First-principles data

We ran G0W0 from r2SCAN on pyrochlore Ta₂Sn₂O₇ (using the r²SCAN-relaxed structure) and found that its calculated lowest direct bandgap is 2.83 eV.
When ScNi [Pm-3m] is calculated with BLYP, the volume is 16 Å3/atom. In the lab, ScNi (Pm-3m) shows a volume of 15.94 Å³/atom (diffraction).
When MgBr₂ [No. 164] is calculated with PBE+D3, the volume is 26 Å3/atom.
We ran vdW-DF-cx on rhombohedral AlPrO₃ (remark: 4f levels left out) and found that its calculated VBM–CBM gap is 4.1 eV.
We ran HSE06 on LaPO4 [P21/c] and found that its bulk modulus B is 111 GPa. In the lab, it shows a bulk modulus of 99 GPa (monazite).
We ran r2SCAN+D4 on monoclinic W₂LuKO₈ (remark: without LO-TO splitting) and found that its highest Γ-point phonon frequency is 944 cm-1.
When rock-salt AgBr is calculated with RPBE, the cell parameter a is 5.995 angstrom. Measurements on it find a = 5.77 Å (fcc).
We ran LDA on NaNO₂ [No. 44] and found that its isotropic shear modulus is 13.0 GPa, its aggregate Young's modulus is 34.7 GPa, its polycrystalline Poisson's ratio ν is 0.337, its elastic tensor component C11 is 41.6 GPa, its elastic tensor component C12 is 31.2 GPa and its elastic tensor component C13 is 13.0 GPa.
When Ca₄GdO₁₀B₃ [No. 8] is calculated with r2SCAN, the isotropic shear modulus is 43.7 GPa, the aggregate Young's modulus is 115 GPa, the polycrystalline Poisson's ratio ν is 0.321, the elastic tensor component C11 is 174 GPa, the elastic tensor component C12 is 69.4 GPa and the elastic tensor component C13 is 84.8 GPa.
When half-Heusler CoTiSb is calculated with PBE0, the characteristic Debye temperature Θ is 443 K. Measurements on CoTiSb (F-43m) find a Debye temperature of 416 K (polycrystal, from elastic constants, from speeds of sound).
We ran B3LYP on hexagonal ReB₂ and found that its bulk modulus B is 341 GPa. As measured, it has a bulk modulus of 334 GPa.
When Bi₄Ge₃O₁₂ [No. 220] is calculated with rVV10, the calculated VBM–CBM gap is 3.4 eV. In the lab, Bi4Ge3O12 (I-43d) shows a band gap of 4.1 eV (eulytite, 298 K, approximate value).